Calculated properties

## β-tellurium(VI) oxide, +3% uniaxial strain along [0001]
LDA results
calculated smallest direct gap: 1.038 eV

## InGaB2N4 (space group I-42m), -0.8% biaxial strain in the (110) plane
HSE06 results
calculated smallest direct gap: 3.342 eV

## LiHgI3 (space group C2/m)
DD-r2SCANH results
calculated smallest direct gap: 3.325 eV

## ZrSe2 (zirconium(IV) selenide) (space group R-3m), at 4 GPa
HSE06+D3(BJ) results
calculated smallest direct gap: 1.582 eV
measured: ZrSe2 (P-3m1) at ambient pressure: smallest direct gap 1.61 eV

## In3Al3NP5 (space group P3m1), at 4.5 GPa
HSE06 results
calculated smallest direct gap: 0.369 eV

## BSi2As (space group I-42d)
r2SCAN0 results
calculated smallest direct gap: 1.396 eV

## Li2HgSnSeTe3 (space group Cm), +2.4% uniaxial strain along [010]
LDA results
calculated smallest direct gap: 0.324 eV

## Fr2Ga2P2O (space group C2/m)
r2SCAN+D3(BJ) results
calculated smallest direct gap: 1.450 eV

## Ca4CdTe5 (space group I4/mmm)
DD-RSH-CAM results
calculated smallest direct gap: 1.696 eV

## Rb4HCl2Br (space group P2/m), +1% uniaxial strain along [100], other dimensions held
evGW@r2SCAN results
calculated smallest direct gap: 7.149 eV

## RbHI2 (space group I4/mcm), on the lattice of CsHI2
rSCAN results
calculated smallest direct gap: 4.197 eV

## Sn5SSe2Te2 (space group I4mm)
CAM-B3LYP+SOC results
remark: doubtful
calculated smallest direct gap: 2.478 eV

## Sc2S3 (discandium trisulfide) (space group Immm)
r2SCAN results
calculated smallest direct gap: 2.007 eV
measured: Sc2S3 (Fddd): band gap 2.8 eV

## Ca3SnF2 (space group Cmcm), +1.6% biaxial strain in the (001) plane, other dimensions held
PBE0+SOC results
calculated smallest direct gap: 2.033 eV

## Ge4SnSSe4 (space group R3m), +1.5% uniaxial strain along [1-100]
HSE06 results
calculated smallest direct gap: 0.634 eV
energy relative to the unstrained cell: 0.970 meV/atom
uniaxial stress, positive in tension: 0.844 GPa

## Pb2CdS2Se (space group Cm), +1% biaxial strain in the (001) plane
r2SCAN results
calculated smallest direct gap: 1.415 eV

## Ba2AlNbO6 (barium aluminum niobate) (space group Fm-3m), +2.4% uniaxial strain along [111], other dimensions held
DSH results
calculated smallest direct gap: 5.481 eV

## CuHg2AlTe4 (space group I-4)
r2SCAN results
calculated smallest direct gap: 0.444 eV

## Ra2MgF6 (space group I4/mmm), on the lattice of Ba2MgF6
HISS results
calculated smallest direct gap: 9.965 eV

## InAl5AsSb5 (space group P3m1)
HISS results
calculated smallest direct gap: 1.504 eV

## tetragonal PbTiO3 (space group P4mm), +1% uniaxial strain along [100]
evGW0@r2SCAN results
calculated smallest direct gap: 3.980 eV

## FrInO2 (space group I-42d), +1% uniaxial strain along [100]
r2SCAN results
calculated smallest direct gap: 2.207 eV

## Na2TaBiO6 (space group R3), +1.6% biaxial strain in the (10-10) plane
DD-r2SCANH results
calculated smallest direct gap: 3.273 eV

## SO3 (sulfur(VI) oxide) (space group P21/c), +1.5% biaxial strain in the (001) plane
HSE06+D3(BJ) results
calculated smallest direct gap: 7.784 eV
energy relative to the unstrained cell: 0.852 meV/atom
mean in-plane stress, positive in tension: 0.686 GPa

## GaAlBAs3 (space group P3m1), -1.5% biaxial strain in the (0001) plane
HSE06 results
calculated smallest direct gap: 1.168 eV

## HgIn4Sb4S (space group R3m)
HSE06 results
calculated smallest direct gap: 0.179 eV

## MgTe (magnesium telluride) (space group P4/nmm)
HSE06+D3 results
calculated smallest direct gap: 2.664 eV
measured: MgTe (F-43m): band gap 3.5 eV (quoted in the Experimental column of Table 1)

## W4SeTe7 (space group Cm)
rVV10 results
calculated smallest direct gap: 0.830 eV

## Ag2HgSiSTe3 (space group Cm)
B3LYP results
calculated smallest direct gap: 1.293 eV

## LaAuSe2 (space group Pnnm)
HSE06 results
calculated smallest direct gap: 2.405 eV

## Rb4AlGa3Si2Ge2 (space group Imm2), +2.4% uniaxial strain along [001], other dimensions held
r2SCAN results
calculated smallest direct gap: 0.306 eV

## CsC2O2 (space group C2/m)
HSE06 results
calculated smallest direct gap: 4.292 eV